DFT results

| compound | symmetry | case | method | remark | result | experiment |
|---|---|---|---|---|---|---|
| AgZn3 | P-6m2, hexagonal | - | MACE-MPA-0 (machine-learned potential) | - | formation energy from the elements -0.02 eV atom⁻¹ | AgZn3 (P63/mmc): formation enthalpy = -21.8 kJ/mol (298 K) |
| Pb2TeS | R-3m | B substituting for S, 1 in 7 | DFT (PBEsol) | - | substitutional energy 4.93 eV | - |
| In3P2Sb | P3m1 | - | DFT (PBEsol) | - | lowest ω_opt(Γ) (< 0 if imaginary) 28.97 cm^-1 | - |
| MnP-type NiSi | Pnma | (001) surface, 13.8 Å film | PET-OMAD-S (machine-learned potential) | - | surface energy γ 1.98 J/m2 | - |
| LiAgTa2O6 | R3 | Mo substituting for Ta (site 1 of 2), 1 in 8 | DFT (PBEsol) | doubtful | total spin magnetic moment of the cell 0.333 μB; maximum site-projected spin moment 0.225 μB | - |
| Sn6Ge3Si5 | P1, triclinic | substitutional Mg on the Sn site (Mg_Sn) (site 5 of 6), 1 in 12 | DFT-LDA | - | density of states within about 0.4 eV of the Fermi energy 0.156 states/eV per atom | - |
| ordered Ga0.75Al0.25P0.5Sb0.5 | Cm, monoclinic | substitutional Te on the Sb site (Te_Sb) (next to 2 Al and 2 Ga), 1 in 8 | r2SCAN meta-GGA | doubtful | substitutional energy 0.10 eV | - |
| KFe2As2 | I4/mmm, tetragonal | - | DFT-LDA | - | lattice parameter a 3.677 angstrom; lattice constant c 13.41 angstrom | a = 3.825, c = 13.785 Å (1.7 K, neutron powder diffraction) |
| Y3InO6 | Pc, monoclinic | - | PBE0 | - | theoretical Eg 6.02 eV | Y1.5In0.5O3 (alloy, Ia-3): band gap = 4.7 eV (film, UV-vis transmission) |
| CoI2 | P-3m1 | sheet, 1 layer | DFT-LDA | - | density of states within about 0.2 eV of the Fermi energy 1.193 states/eV per atom; spin polarization near EF 49.19 %; maximum site-projected spin moment 0.919 μB | - |
| WC-type NbN | P-6m2 | - | WC | - | density of states within about 0.2 eV of the Fermi energy 0.117 states/eV per atom | - |
| HfTiN | Cmmm, orthorhombic | (010)-oriented surface, 7.5 Å film | MACE-MPA-0 (machine-learned potential) | - | surface energy γ 2.34 J/m2 | - |